Calculated properties

According to r²SCAN+rVV10, FeMgO₃ (R3̄, rhombohedral) (+1.5% equibiaxial strain in (0001)) has a density of states within about 0.2 eV of the Fermi level of 0.582 states/eV per atom, a spin polarisation near the Fermi level of -100 % and a largest spin moment on one atom of 1.776 μB.

According to r²SCAN, SnGe4Si7 (Cm) has a lattice constant a of 14.73 Å, a lattice constant b of 3.946 Å, a lattice constant c of 9.462 Å, a density of 3.807 g/cm³, a mean distance to the nearest neighbour of 2.391 Å and a β of the conventional cell of 106.1 °.

Experiment gives unstrained TiSO5 (Pnma) a volume of 12.95 Å³/atom (298 K, diffraction). According to PET-OMAD-S (machine-learned potential), TiSO₅ (Pnma, orthorhombic) (-1.6% equibiaxial strain in (001)) has a volume of 13.5 Å³/atom.

According to r²SCAN, Hf2VC3 (C2/m) has a density of states within about 0.4 eV of the Fermi level of 0.316 states/eV per atom and an energy relative to the P2/m order of -46.20 meV/atom.